1. face-centered cubic Sn: DFT-PBE lattice constant a 4.830 Å, density 6.998 g/cm³, mean distance to the nearest neighbour 3.415 Å [expt.: Sn (white tin (β, body-centred tetragonal), I41/amd): density = 7.3 g/cm³]
2. Na₂AgI₃ (P3̄m1, No. 164): MACE-MPA-0 (machine-learned potential) energy of formation -1.0 eV per atom
3. ordered In₀.₇₅Ga₀.₂₅Te (P3m1, No. 156): PBE0@PBE calculated band gap 1.2 eV
4. YGa₂ (P6/mmm, No. 191), uniaxial strain ε = +1.5% along [0001]: DFT-r2SCAN volume 21 Å³ per atom [expt.: unstrained YGa2 (P6/mmm): volume = 21.05 Å³/atom (diffraction)]
5. wurtzite MgS (P63mc): DFT-PBE calculated smallest direct gap 3.385 eV
6. Bi₅Sb₃ (R3m, No. 160), P = 4.5 GPa: MACE-MPA-0 (machine-learned potential) volume 30 Å³ per atom
7. BiBr (C2/m, No. 12): rev-vdW-DF2 calculated band gap 0.5 eV
8. TaVO₄ (Cmmm, No. 65): DFT-PBE density of states within about 0.2 eV of the Fermi level 0.538 states/eV per atom, spin polarisation near the Fermi level 90.62 %, largest spin moment on one atom 1.698 μB
9. MgAlPO₅ (P2₁/c, No. 14), shear strain of +1.12% between the [010] and [001] directions: PET-OMat-S (machine-learned potential) (remark: without LO-TO splitting) top optical phonon 1140 cm⁻¹
10. Al (Fm3̄m, No. 225): DFT-r2SCAN density of states within about 0.2 eV of the Fermi level 0.356 states/eV per atom, mean Fermi velocity 15.29 10⁵ m/s, Drude plasma energy (mean over directions) 12.34 eV, resistivity times mean free path, ρλ (mean over directions) 5.377 10⁻¹⁶ Ω m² [expt.: plasma energy = 14.98 eV, product of resistivity and mean free path = 7.6 10⁻¹⁶ Ω m² (single crystal, by Fuchs' model, residual resistivity against thickness)]
11. K₂Se (P6₃/mmc, No. 194), P = 0.5 GPa: WC hole mass (harmonic mean over directions) 0.564 m_e
12. Li4NCl (R-3m), -3% biaxial strain in the (0001) plane, other dimensions held: DFT-PBEsol static permittivity 9
13. LaRh₂InPb (I4mm, No. 107): DFT-PBE density of states within about 0.2 eV of the Fermi level 0.592 states/eV per atom
14. CuBi (P6₃/mmc, No. 194), uniaxial strain ε = +3.6% along [11̄00]: PET-MAD-S 1.6 (machine-learned potential) (remark: without LO-TO splitting) top optical phonon 187 cm⁻¹
15. ordered Ta₀.₃₇₅Nb₀.₆₂₅N (Imm2, No. 44), uniaxial strain ε = +2.4% along [001]: DFT-PBE density of states within about 0.4 eV of the Fermi level 0.203 states/eV per atom, energy relative to the unstrained cell 9.199 meV/atom, uniaxial stress, positive in tension 11.49 GPa
16. ZrSi₆C₇ (R3m, No. 160): B3LYP calculated band gap 2.0 eV
17. VSn₂S₃Se₃ (P3m1, No. 156), uniaxial strain ε = -2.4% along [11̄00]: PBE+D3(BJ) mean transverse strain 0.769 %
18. TlFeSi₂O₆ (C222, No. 21): PBE+U volume 16 Å³ per atom
19. B2 NiTi (Pm3̄m, No. 221): DFT-PBE volume 14 Å³ per atom [expt.: NiTi (P21/m): volume = 13.68 Å³/atom (diffraction)]
20. CdZn₂Se₃ (P3m1, No. 156), ordered P3m1 structure with 17% unlike-atom pairs: DFT-PBEsol (remark: doubtful: it includes the strain energy of another functional's geometry) energy relative to the P3m1 order with 33% unlike pairs -0.558 meV/atom
21. MgSn₂CdS₄ (Cmmm, No. 65): DFT-r2SCAN longest distance from Sn to its first shell of neighbours 2.795 Å
22. MgCd₂HgSe₄ (Pmm2, No. 25): MACE-MPA-0 (machine-learned potential) volume 30 Å³ per atom
23. InAgZr₂O₆ (I4̄2m, No. 121), in the unit cell of InAgTi₂O₆: DFT-r2SCAN hole mass (harmonic mean over directions) 2.284 m_e
24. LaNiBN (P4/nmm, No. 129), -1.5% biaxial strain parallel to (100): DFT-r2SCAN density of states within about 0.2 eV of the Fermi level 0.422 states/eV per atom
25. Li2ZrN2 (P-3m1): GW (G0W0@PBE) calculated smallest direct gap 3.272 eV
26. Ta₅Ge₃ (P6₃/mcm, No. 193): DFT-PBEsol energy of formation -0.3 eV per atom
27. Ca4Fe2NiC5 (C2/m): DFT-PBE energy of formation 0.0 eV per atom
28. K₂Co₂P₂O₉ (P1̄, No. 2): PBE+U energy of formation -2.2 eV per atom
29. MnFeB8 (P2/m): DFT-PBE shortest distance from B to its first shell of neighbours 1.706 Å, longest distance from B to its first shell of neighbours 2.143 Å
30. K₂ZrWS₆ (P4/mmm, No. 123): PET-MAD-S 1.6 (machine-learned potential) lowest optical phonon at the zone centre (negative if imaginary) -150.0 cm⁻¹
31. MoCo₂B₄ (Immm, No. 71), -1.5% biaxial strain parallel to (010): PET-MAD-S 1.6 (machine-learned potential) volume 8 Å³ per atom [expt.: unstrained MoCo2B4 (Immm): volume = 8.34 Å³/atom (diffraction)]
32. CsCl-type ScRu: WC density of states within about 0.2 eV of the Fermi level 0.973 states/eV per atom, mean Fermi velocity 4.951 10⁵ m/s